calcium manganese chromium selenide CaMnCr4Se8 (F-43m) / DFT (PBEsol) (remark: without LO-TO splitting) / top optical phonon: 287 cm-1
lithium strontium nitride Li4SrN2 (I4_1/amd) / r²SCAN0 / calculated smallest direct gap: 3.044 eV
cadmium hafnium oxide CdHfO3 (R-3) / hybrid DFT (HSE06) (remark: without LO-TO splitting) / top optical phonon: 657 cm-1
RhCu2Al intermetallic (F-43m) / RPA@r²SCAN / energy of formation: -0.38 eV/atom
6H-SiC (P6_3mc) / LC-ωPBE / calculated band gap: 7.83 eV; vs experiment: band gap = 3.03 eV (6H)
ZnAs (P-1) / DFT (LDA) / density of states within about 0.2 eV of the Fermi level: 0.057 states/eV per atom
ZrSi3C4 (Amm2) / DFT (r2SCAN) / mean electron mass: 0.43 m_e
SrZnO2 (R-3m), -2.4% biaxial strain in the (0001) plane / DFT (r2SCAN) / volume: 18.2 Å³/atom; vs experiment: unstrained SrZnO2 (Pnma): volume = 13.90 Å³/atom (diffraction)
AlHfIr2 intermetallic (Fm-3m) / AM05+SOC / density of states within about 0.2 eV of the Fermi level: 0.792 states/eV per atom / mean Fermi velocity: 3.011 10⁵ m/s
MgSiO3 (C2/m) / DFT (r2SCAN) (remark: without LO-TO splitting) / top optical phonon: 1048 cm-1; vs experiment: MgSiO3 (R-3): highest zone-centre phonon = 802 cm⁻¹ (powder, 293 K, Raman spectroscopy)
Sn3TeSeI2 (Cm) / PET-OMAD-S (machine-learned potential) / bulk modulus: 17 GPa
HfTi2Ga3 intermetallic (P-3m1) / DFT (r2SCAN) / energy of formation: -0.33 eV/atom
Tl2Au2I3Br5 (P1), +1.5% biaxial strain in the (001) plane / rVV10 / volume: 36.1 Å³/atom
Lu2Si2O7 (C2/m) / DFT (r2SCAN) / lattice constant a: 6.758 Å / lattice constant b: 8.831 Å / lattice constant c: 4.727 Å / density: 6.238 g/cm³ / mean distance to the nearest neighbour: 1.731 Å / β of the conventional cell: 102.1 °; vs experiment: a = 6.762, b = 8.835, c = 4.711 Å (293 K, X-ray diffraction, on the paper's own axes), density = 6.23 g/cm³ (thortveitite type, monoclinic)
cesium magnesium silver sulfide CsMgAgS2 (Cmme), -3% biaxial strain in the (010) plane / PET-OMAD-S+D3(BJ) (machine-learned potential) / energy relative to the unstrained cell: 8.201 meV/atom / mean in-plane stress, positive in tension: -1.896 GPa
cadmium mercury zinc sulfide Cd2HgZn2S5 (R3m) / hybrid DFT (HSE06) / mean electron mass: 0.16 m_e
GeIn2Te4 (R-3m) / rVV10 (remark: without LO-TO splitting) / top optical phonon: 145 cm-1
Ca6HfSe8 (Fm-3m) / DFT (PBEsol) / bulk modulus: 46 GPa
MgZn3Se4 (Amm2) / HLE17 / mean electron mass: 0.20 m_e
NbAgCo3Ni intermetallic (R3m) / DFT (PBEsol) / net moment: 0.38 μB/atom
Fe3CoMn2 intermetallic (P4/mmm) / MEAM (force field) (remark: without LO-TO splitting) / top optical phonon: 264 cm-1
VRh7 intermetallic (Fm-3m) / HISS / volume: 13.2 Å³/atom
tantalum aluminum gallium germanide Ta8AlGaGe2 (P422), -1.2% biaxial strain in the (001) plane / HISS+SOC / calculated band gap: 0.00 eV
TiAg5 intermetallic (P4/mmm) / DFT (r2SCAN) (remark: doubtful: a missing or small moment may come from starting with too little spin, or none; without LO-TO splitting) / top optical phonon: 214 cm-1
GaAuBi2 intermetallic (R3m) / r²SCAN+D4 / density of states within about 0.2 eV of the Fermi level: 0.505 states/eV per atom / mean Fermi velocity: 6.195 10⁵ m/s
Cs2GeF2Cl4 (I4/mmm) / DFT (PBEsol) / mean electronic relative permittivity: 2.619 / long-wavelength refractive index (mean over directions): 1.618
VCr3CN (Imm2) / MACE-MPA-0 (machine-learned potential) / energy of formation: -0.27 eV/atom
Co3CuAl2 (P4mm), -3% biaxial strain in the (001) plane / DFT (PBEsol) / density of states within about 0.2 eV of the Fermi level: 0.743 states/eV per atom / spin polarisation near the Fermi level: -31.62 % / largest spin moment on one atom: 1.353 μB / energy relative to the unstrained cell: 10.09 meV/atom / mean in-plane stress, positive in tension: -4.429 GPa
Al2In2PSbAs2 (Pm) / DFT (r2SCAN) / mean electron mass: 0.11 m_e
Ni2MoVZr2Hf2 (I4mm) / DFT (PBEsol) / density of states within about 0.4 eV of the Fermi level: 1.055 states/eV per atom / spin polarisation near the Fermi level: -3.97 % / shear modulus (Hill average): 49.66 GPa / Young's modulus (Hill average): 133.8 GPa / highest zone-centre vibration of the computed cell: 218.1 cm⁻¹ / largest spin moment on one atom: 0.477 μB
indium gallium aluminum antimonide In2GaAlSb4 (P-4m2) / DFT (r2SCAN) / elastic constant C13: 36.63 GPa / elastic constant C33: 73.55 GPa / elastic constant C44: 34.65 GPa / Poisson's ratio (Hill average): 0.266 / Vickers hardness (empirical estimate): 4.098 GPa / longitudinal speed of sound in a polycrystal: 4.023 km/s
beryllium calcium oxide BeCa2O3 (Imm2) / DFT (LDA) / mean electron mass: 1.00 m_e